First-principles data

Crystal & Symmetry & System & Method & Incompressibility [GPa] & observed \\
\hline
WCo2Ni & P4/mmm & - & SevenNet-0 (machine-learned potential) & 263 & - \\
NNbTi & P4/nmm & on the lattice of ZrNbN & DFT-PBEsol & 124 & - \\
AuPd2Pt & P4/mmm & - & DFT-PBEsol & 216 & - \\
PdTe2 & Pa-3 & - & DFT-PBEsol & 92 & PdTe2 (trigonal layered CdI2-type, P-3m1): bulk modulus 59 GPa (powder, 300 K, high-pressure XRD) \\
Bi2PSc6 & P-62m & - & MACE-MPA-0 (machine-learned potential) & 68 & - \\
Ti2Ni4AlGa & P4/mmm & - & PET-OMat-S (machine-learned potential) & 158 & - \\
HgKSbSr & P-43m & - & PET-OMat-S+D3(BJ) (machine-learned potential) & 25 & - \\
Ge2Ni2RuW & P4mm & - & PET-OMat-S (machine-learned potential) & 203 & - \\